{"formula": "FeSi-type RuSi", "sg": "#198", "xc": "PBE", "compression modulus [GPa]": 206}
{"formula": "ordered W0.75Mo0.25S2", "sg": "#187", "case": "-0.5% uniaxial strain along [1-100]", "experimental value": "W0.75Mo0.25S2 (alloy, P63/mmc): band gap 2.27 eV (1 layer, 300 K, scanning tunnelling spectroscopy)", "xc": "GFN1-xTB (tight binding)", "theoretical band gap [eV]": 0.9}